Sc2Ni6B (111) [Fm-3m], 8.6 Å thick
functional: DFT-PBEsol
E_surf: 1.9 J/m2

Ta2WCo12 [I4/m]
functional: PET-OMat-S (machine-learned potential)
ΔH_f: 0.0 eV atom⁻¹

SrRh2O6 [P-31m], Ni dopant on a Rh site, 1-in-6 replacement
functional: DFT-r2SCAN
remark: doubtful
density of states within about 0.4 eV of the Fermi energy: 0.379 states/eV per atom
DOS spin polarization near E_F: 0.91 %
total spin moment m_s of the cell: 0.998 μ_B
maximum atom-resolved spin moment: 0.828 μ_B

Heusler MnPd2Sn
functional: DFT-r2SCAN
a-axis length: 6.391 Å
measured: a = 6.383 Å (polycrystal, X-ray diffraction)